## Bi2SSe2 (Pnma), (001) surface, 17.3 Å film
HISS results
calculated E$_g$ (direct): 1.969 eV

## Ba1 Ca2 P2 (P$\bar{3}$m1)
HSE06 results
calculated E$_g$ (direct): 2.261 eV

## Ba4 S2 Sb1(110) (Cmcm), thickness t = 8.9 Å
HSE06 results
calculated E$_g$ (direct): 0.303 eV

## Cd5 O1 S4 (I$\bar{4}$m2)
r2SCAN results
calculated E$_g$ (direct): 1.169 eV

## Hf1 Pt1 Se6 Sn1 (Cm), two-dimensional structure, layer count 1
HSE06+D3 results
calculated E$_g$ (direct): 1.887 eV

## Ba1 Bi1 Cu1 Te3 (P2$_1$/m)
r2SCAN results
calculated E$_g$ (direct): 0.747 eV

## Au1 Cs1 H3(100) (I4/mmm), thickness t = 6.2 Å
HSEsol results
calculated E$_g$ (direct): 4.353 eV

## S6 Sn5 (C2/m)
HSE06 results
calculated E$_g$ (direct): 1.071 eV

## germanium disulphide(100) (Fdd2), thickness t = 9.2 Å
r2SCAN results
calculated E$_g$ (direct): 1.957 eV

## BaSn2O3 (C2/c), (110) surface, 5.0 Å film
HSE06 results
calculated E$_g$ (direct): 2.530 eV

## Cd1 Cu2 Ge1 S1 Te3 (Cm)
HSE06 results
calculated E$_g$ (direct): 0.839 eV

## La2 O2 Pd1(100) (I4/mmm), thickness t = 7.9 Å
LDA results
calculated E$_g$ (direct): 0.480 eV

## N2 S1 Ti2(010) (Cmc2$_1$), thickness t = 11.8 Å
HSE06 results
calculated E$_g$ (direct): 2.625 eV

## plumbous oxide (Pnma), two-dimensional structure, 4 layers thick
HSE06 results
calculated E$_g$ (direct): 2.862 eV
lab value: bulk PbO (P4/nmm): smallest direct gap = 2.84 eV (300 K, optical absorption)

## cesium tetrabromogallate (Pnma)
PBEsol results
calculated E$_g$ (direct): 3.309 eV

## As1 P3 (Pm), two-dimensional structure, 2 layers thick
HSE12 results
calculated E$_g$ (direct): 2.139 eV

## Na3Ba3As2Bi, (10-10) film, about 7 Å thick (on the ordered crystal's own axes), with Ca for the outermost Ba
HSE06 results
calculated E$_g$ (direct): 0.583 eV

## Ca1 La1 P1 Te1(11$\bar{2}$0) (R3m), thickness t = 6.5 Å
r2SCAN results
calculated E$_g$ (direct): 0.887 eV

## Au1 Br1 Ca2 O2(11$\bar{2}$0) (R$\bar{3}$m), thickness t = 3.8 Å
MGGAC results
calculated E$_g$ (direct): 3.371 eV

## Bi4 Ge1 Sn1 Te8 (P2/m)
LDA results
calculated E$_g$ (direct): 0.498 eV

## Cd1 Mg2 O4 Zn1(11$\bar{2}$0) (P3m1), thickness t = 6.7 Å
HSEsol results
calculated E$_g$ (direct): 2.982 eV

## CdHg2SeTe2 (Cmc21)
r2SCAN results
remark: doubtful: the gap is so narrow that the bands may be crossed or inverted
calculated E$_g$ (direct): 0.036 eV

## magnesium wolframate (C2/c), two-dimensional structure, 2 layers thick
r2SCAN+D3(BJ) results
calculated E$_g$ (direct): 4.336 eV
lab value: bulk MgWO4 (wolframite, P2/c): band gap = 4.06 eV (direct, optical absorption)

## tin sesquiselenide(001) (Pnma), thickness t = 21.4 Å
HSE06 results
calculated E$_g$ (direct): 0.998 eV